Calculated properties

PET-MAD-S 1.6 (machine-learned potential) predicts that InGaNAs in P3m1 has a B0 of 77 GPa.
PBE gives a nanosheet of MoS3Se3W2 (+2% biaxial strain in its plane) (remark: doubtful) an electron affinity χ of 4.03 eV.
Experiment gives Si3N4 (Fd-3m) a formation enthalpy of -776 kJ/mol (powder, oxide melt drop solution calorimetry). rSCAN gives gamma-Si3N4 in Fd-3m (remark: doubtful: it includes the strain energy of another functional's geometry) a ΔHf of -1.08 eV per atom.
WC gives the niobium oxide NbO2 in P4_2/mnm, #136 (on the lattice of VO2) an electronic DOS in a window of about ±0.2 eV centered on the Fermi energy of 0.501 states/eV per atom.
PBE gives the scandium indium gallium oxide ScInGa2O6 in R3, #146 (remark: doubtful) a mh* (harmonic average over directions) of 1.964 m₀.
PBE gives Mo4SSe5Te2 in Pm, #6 (remark: doubtful: it includes the strain energy of another functional's geometry) a ΔHf of -0.57 eV per atom.
As measured, unstrained CsAu (Pm-3m) has a volume of 38.71 Å³/atom (diffraction). PBE gives CsAu intermetallic in Pm-3m, #221 (-0.75% uniaxial strain along [111]) a volume per atom of 41.7 Å3/atom.
PBEsol predicts that In6AlP4As3 in R3m has a calculated direct gap Eg,dir of 0.166 eV.